Simulation summary

Task: estimate the DFT-PBEsol result for NiAl7 (I4/mmm, No. 139) (+3.6% biaxial strain in the (001) plane).
Answer: cell length a 4.062 Å, unit cell dimension c 15.28 Å, density 3.260 g cm⁻³, average nearest-neighbor distance ⟨d_NN⟩ 2.731 Å, shortest bond length from Ni to its first coordination sphere 2.685 Å and d_max from Ni to its first coordination shell 2.872 Å

Task: estimate the DFT-r2SCAN result for ordered Mg0.4Zn0.6O (Cm, No. 8) (-2.4% biaxial strain in the (001) plane).
Answer: cell length a 10.42 Å, length of lattice vector b 3.155 Å, unit cell dimension c 7.934 Å, density 4.644 g cm⁻³, average nearest-neighbor distance ⟨d_NN⟩ 1.955 Å and shortest bond length from O to its first coordination sphere 1.946 Å

Q: What does DFT-PBEsol give for AuBiO2 (P3m1, No. 156)?
A: The cell length a is 3.989 Å, the unit cell dimension c is 5.027 Å, the density is 10.50 g cm⁻³ and the average nearest-neighbor distance ⟨d_NN⟩ is 2.221 Å.

Task: estimate the DFT-PBEsol result for ordered Hf0.5Zr0.25Ti0.25O2 (P2, No. 3) (+2% biaxial strain in the (001) plane).
Answer: cell length a 5.660 Å, length of lattice vector b 5.667 Å, unit cell dimension c 5.770 Å, density 6.416 g cm⁻³, average nearest-neighbor distance ⟨d_NN⟩ 2.019 Å and shortest bond length from Ti to its first coordination sphere 1.989 Å

Task: estimate the DFT-r2SCAN result for GeSi11 (C2).
Answer: cell length a 12.20 Å, length of lattice vector b 5.456 Å, unit cell dimension c 7.718 Å, density 2.600 g cm⁻³, average nearest-neighbor distance ⟨d_NN⟩ 2.357 Å and angle between the a and c axes of the conventional cell 108.4 deg

Task: estimate the DFT-PBE result for PbGa2O4 (Ama2, No. 40).
Answer: cell length a 8.725 Å, length of lattice vector b 9.530 Å, unit cell dimension c 5.342 Å, density 6.141 g cm⁻³ and average nearest-neighbor distance ⟨d_NN⟩ 1.926 Å
In experiments on PbGa2O4 (Ama2), a = 8.575, b = 9.424, c = 5.22 Å (diffraction, on the paper's own axes).

Q: What does DFT-r2SCAN give for ordered PbS0.5Se0.25Te0.25 (Pmmm, No. 47)?
A: The cell length a is 4.367 Å, the length of lattice vector b is 6.199 Å, the unit cell dimension c is 8.737 Å, the density is 7.720 g cm⁻³ and the average nearest-neighbor distance ⟨d_NN⟩ is 3.057 Å.

Q: What does DFT-PBEsol give for ordered Cd0.5Zn0.5O (P-4m2, No. 115) (+1.2% biaxial strain in the (001) plane)?
A: The cell length a is 3.406 Å, the unit cell dimension c is 4.812 Å, the density is 6.240 g cm⁻³, the average nearest-neighbor distance ⟨d_NN⟩ is 2.040 Å, the shortest bond length from O to its first coordination sphere is 1.989 Å and the d_max from O to its first coordination shell is 2.191 Å.

Q: What does DFT-PBEsol give for La2Sb (I4/mmm)?
A: The cell length a is 4.566 Å, the unit cell dimension c is 18.03 Å, the density is 7.062 g cm⁻³ and the average nearest-neighbor distance ⟨d_NN⟩ is 3.276 Å.
In the lab, La2Sb (I4/mmm) shows a = 4.626, c = 18.06 Å (powder, 298 K, X-ray diffraction) and a density of 6.87 g/cm³ (298 K, X-ray density).

Task: estimate the DFT-r2SCAN result for Pb2Si (Imm2, No. 44) (+1.5% uniaxial strain along [100]).
Answer: cell length a 4.569 Å, length of lattice vector b 13.65 Å, unit cell dimension c 6.494 Å, density 7.256 g cm⁻³, average nearest-neighbor distance ⟨d_NN⟩ 2.740 Å and shortest bond length from Pb to its first coordination sphere 2.690 Å

Task: estimate the DFT-PBE result for HfSe2 (P2_1/c, No. 14) (-1% biaxial strain in the (100) plane).
Answer: cell length a 6.466 Å, length of lattice vector b 6.627 Å, unit cell dimension c 6.629 Å, density 7.966 g cm⁻³, average nearest-neighbor distance ⟨d_NN⟩ 2.656 Å and shortest bond length from Hf to its first coordination sphere 2.607 Å
Experiment gives unstrained HfSe2 (P-3m1) a density of 7.46 g/cm³.

Q: What does DFT-PBEsol give for La3In4Ge (I4/mcm, No. 140) (-0.75% biaxial strain in the (110) plane)?
A: The cell length a is 8.556 Å, the unit cell dimension c is 11.90 Å, the density is 7.231 g cm⁻³, the average nearest-neighbor distance ⟨d_NN⟩ is 3.006 Å, the shortest bond length from In to its first coordination sphere is 2.926 Å and the d_max from In to its first coordination shell is 3.550 Å.
When unstrained La3In4Ge (I4/mcm) is measured, a = 8.517, c = 11.902 Å (single crystal, single-crystal X-ray diffraction).

Q: What does DFT-PBEsol give for CsBSe3 (P21/c)?
A: The cell length a is 7.523 Å, the length of lattice vector b is 12.68 Å, the unit cell dimension c is 6.167 Å, the density is 4.463 g cm⁻³, the average nearest-neighbor distance ⟨d_NN⟩ is 2.360 Å and the angle between the a and c axes of the conventional cell is 105.6 deg.
As measured, it has a = 7.57, b = 12.791, c = 6.171 Å (X-ray diffraction, on the paper's own axes).

Task: estimate the DFT-PBEsol result for a sheet of BO2N (-1% uniaxial strain in its plane, at right angles to a shortest lattice vector).
Answer: cell length a 2.334 Å, length of lattice vector b 2.722 Å, average nearest-neighbor distance ⟨d_NN⟩ 1.434 Å, vertical distance between the top and bottom atoms 2.623 Å, shortest bond length from O to its first coordination sphere 1.371 Å and d_max from O to its first coordination shell 1.497 Å

Task: estimate the DFT-PBE result for CdZnS2 (R-3m).
Answer: cell length a 3.740 Å, unit cell dimension c 18.48 Å, density 5.382 g cm⁻³ and average nearest-neighbor distance ⟨d_NN⟩ 2.616 Å

Q: What does rev-vdW-DF2 give for CrTaTe4 (P2/m, No. 10) (-2% uniaxial strain along [010])?
A: The cell length a is 6.423 Å, the length of lattice vector b is 3.656 Å, the unit cell dimension c is 6.770 Å, the density is 7.765 g cm⁻³, the average nearest-neighbor distance ⟨d_NN⟩ is 2.723 Å and the shortest bond length from Ta to its first coordination sphere is 2.775 Å.